DFT results

CsRbTe$_{2}$ [Pmc2$_{1}$], +1% biaxial strain in the (001) plane | PBEsol (remark: without LO-TO splitting) | highest optical phonon frequency at Γ 155 cm^-1
Sn$_{3}$As$_{2}$SeS$_{5}$ [P1], +1% biaxial strain in the (010) plane | SOGGA | ΔE vs. the undeformed cell 0.556 meV per atom | half-trace of the in-plane stress tensor (compression negative) 0.379 GPa
Cr$_{3}$Co$_{4}$Zn [R-3m] | MACE-MPA-0 (machine-learned potential) | E$_{form}$ 0.12 eV/atom
SnGe3Si6 [Imm2], +3% biaxial strain in the (100) plane | PBEsol (remark: without LO-TO splitting) | highest optical phonon frequency at Γ 450 cm^-1
Sc$_{2}$MnNi$_{2}$Sn [P-3m1], on the lattice of Sc2MnRu2Sn | MACE-MPA-0 (machine-learned potential) | minimum optical phonon frequency ω$_{min}$ at the Γ point (imaginary modes negative) 85.28 cm^-1
Nb$_{2}$IrPt$_{5}$ [I4/mmm] | optB88-vdW | N(E) within ~0.2 eV of E$_{F}$ 0.978 states/eV per atom
CoSn [P63/mmc] | r2SCAN | N(E) within ~0.2 eV of E$_{F}$ 0.847 states/eV per atom | average v$_{F}$ 3.569 10⁵ m/s
TiSnPtS$_{6}$ [R3], -1.2% biaxial strain in the (0001) plane | HSE06+D3(BJ) | computed minimum direct band gap 1.768 eV | ΔE vs. the undeformed cell 2.934 meV per atom | half-trace of the in-plane stress tensor (compression negative) -2.007 GPa
Ba$_{4}$SeTe$_{3}$ [Pmmm], at 1.5 GPa | r2SCAN | cell volume per atom 40.5 Å³/atom
Hf2S [P-3m1] | r2SCAN | N(E) within ~0.2 eV of E$_{F}$ 0.252 states/eV per atom | average v$_{F}$ 5.342 10⁵ m/s | Hill-averaged shear modulus G$_{H}$ 68.61 GPa | Hill-averaged Young's modulus 177.3 GPa | elastic tensor component C$_{11}$ 224.3 GPa | elastic tensor component C$_{12}$ 94.92 GPa
BaCaTe$_{2}$ [R3m] | LDA | E$_{form}$ -1.67 eV/atom
zinc blende mercury(II) sulfide | PBEsol (remark: without LO-TO splitting) | highest optical phonon frequency at Γ 176 cm^-1; vs expt.: HgS (F-43m): highest zone-centre phonon 177 cm⁻¹ (film, optical spectra)
CoAl$_{2}$ [P4/mmm] | LDA | cell volume per atom 14.2 Å³/atom
Sr$_{2}$CaSbBrCl$_{2}$ [P4/mmm] | LDA | ε$_{∞}$ (isotropic average) 4.791 | polarization-averaged long-wavelength refractive index 2.189
Cs$_{2}$NaRhCl$_{6}$ [P-3m1] | r2SCAN | minimum optical phonon frequency ω$_{min}$ at the Γ point (imaginary modes negative) 42.82 cm^-1 | ε$_{∞}$ (isotropic average) 2.859 | polarization-averaged long-wavelength refractive index 1.691 | linear birefringence (e-ray index minus o-ray index) -0.045
PdPt2Sb2 [R-3m], -1% uniaxial strain along [1-100] | PBEsol | cell volume per atom 19.5 Å³/atom